Computed values

compound & symmetry & case & method & calculated electronic band gap [eV] & experiment \\
\hline
KYPb & F-43m & - & HSE06 & 0.88 & - \\
ClLi3S & R3c & - & HSE06 & 5.45 & - \\
Ac2S3SnTh & Cc & - & HSE06 & 0.46 & - \\
N4Sr3W & P-421c & - & PBE & 2.14 & - \\
AlICl2 & C2/m & - & HSE06 & 4.85 & - \\
CsSbSe3Sn & R3m & - & HSE06 & 1.33 & - \\
Hf3CuAu2In3 & I-4m2 & - & r2SCAN & 0.18 & - \\
AsCLaMn2 & Cmcm & - & r2SCAN & 0.00 & - \\
cubic ZnIn2S4 & Fd-3m & - & DD-RSH-CAM with spin-orbit coupling & 2.76 & band gap 2.4 eV (spinel, 80 K, photoluminescence and resonant Raman) \\
KHg2(SO3)Cl3 & Cmc21 & - & HSE06 & 3.92 & - \\
CuLiS & Ibam & - & HSE06 & 2.57 & CuLiS (phase not stated): optical gap 2.0 eV (assuming indirect transition, sputtered film, optical transmission and reflection) \\
K3Sn3SrTl & Cc & - & r2SCAN & 0.53 & - \\
(AsCl3)(AsOCl3) & P-1 & - & PBE+D3 & 1.93 & - \\
nitrosyl chloride (NOCl) & Pnma & - & HSE06+D3 & 3.47 & - \\
Br2Mg3Se4Si & Pnma & - & HSE06 & 3.76 & - \\
TiVMoB7 & P2/m & - & r2SCAN & 0.00 & - \\
K3Rh6Ge2Sb4 & I4/mmm & - & r2SCAN+rVV10 & 0.00 & - \\
Bi9Cd7La2Sn2 & Cm & spin polarization neglected & r2SCAN & 0.00 & - \\
Ga2Mn2S5 & P-3m1 & - & r2SCAN+rVV10 & 0.80 & band gap 1.58 eV (powder, diffuse reflectance) \\
Rb4CO2(C2O4)2 & Amm2 & - & HSE06 & 4.74 & - \\
Ba3Cl3CsGe & Pmmm & - & HSEsol & 0.30 & - \\
LaGdMoO6 & C222 & - & r2SCAN & 2.86 & - \\
BiI4Li5 & P21/m & - & HSE06 & 1.02 & - \\
CsAgCl2 & I4/mcm & - & DD-r2SCANH with spin-orbit coupling & 5.20 & CsAgCl2 (Cmcm): optical gap 4.38 eV (powder, indirect, microcrystals grown with NaCl additive (Na/Ag = 0.5), Tauc plot) \\